| Crystal | Space group | Method | Result | experimental value |
|---|---|---|---|---|
| ZrO2 | Pca2_1, No. 29 | r²SCAN | calculated least direct gap 4.52 eV | ZrO2 (monoclinic, P21/c): smallest direct gap 5.3 eV (electron energy loss spectroscopy) |
| MgGa2GeN4 | I-42m | HSE06 | calculated least direct gap 3.40 eV | - |
| SrMg3SnN4 | Cm | HSE06 | calculated least direct gap 2.11 eV; calculated band gap with spin-orbit coupling 2.09 eV; density 4.40 g/cm³; energy above competing phases 34 meV/atom | - |
| type-I clathrate Ge19Sb4I4 | - | HSEsol | calculated least direct gap 1.81 eV; calculated band gap with spin-orbit coupling 1.66 eV; density 6.22 g/cm³; energy above competing phases -22 meV/atom | Ge19Sb4I4 (phase not stated): band gap 1.16 eV (298 K); Ge19Sb4I4 (phase not stated): density 6.1 g/cm³ (X-ray density from lattice parameters) |
| trirutile-type Li2TiF6 | - | HSE06 | calculated least direct gap 6.78 eV | - |
| Ag2ZnSiSe4 | I-4 | HSE06 | calculated least direct gap 2.01 eV; calculated band gap with spin-orbit coupling 1.95 eV | - |
| As4S3 | Pnma, No. 62 | HSE06+D3 | calculated least direct gap 2.63 eV; calculated band gap with spin-orbit coupling 2.52 eV; density 3.92 g/cm³; energy above competing phases 36 meV/atom | density 3.6 g/cm³ (dimorphite II) |
| Sr4Ta2O9 | P-3c1 | HSE06 | calculated least direct gap 5.78 eV | - |
| Sr3Al2O6 | R-3c, No. 167 | HSE06 | calculated least direct gap 5.07 eV | Sr3Al2O6 (Pa-3): band gap 6.3 eV |
| CdAsP | P4_12_12, No. 92 | HSE06 | calculated least direct gap 1.85 eV | - |
| Na2BaSi4 | Ima2, No. 46 | HSE06 | calculated least direct gap 1.69 eV; calculated band gap with spin-orbit coupling 1.56 eV | - |
| Li2VSiO5 | P4/nmm | HSE06 | calculated least direct gap 4.06 eV | - |
| TiAl8C7 | R-3m, No. 166 | HSE06 | calculated least direct gap 0.96 eV; density 3.22 g/cm³; energy above competing phases 44 meV/atom | - |
| Cu6Zn3As4S12 | P1, No. 1 | HSE06 | calculated least direct gap 1.72 eV; calculated band gap with spin-orbit coupling 1.72 eV | - |
| SrSn3Te4 | P4/mmm, No. 123 | HSE06 | calculated least direct gap 0.53 eV; calculated band gap with spin-orbit coupling 0.27 eV | - |
| CuInSeS | I2_12_12_1, No. 24 | r²SCANh | calculated least direct gap 0.90 eV; density 5.28 g/cm³; energy above competing phases 5 meV/atom | CuInSeS (alloy, I-42d): band gap 1.2 eV |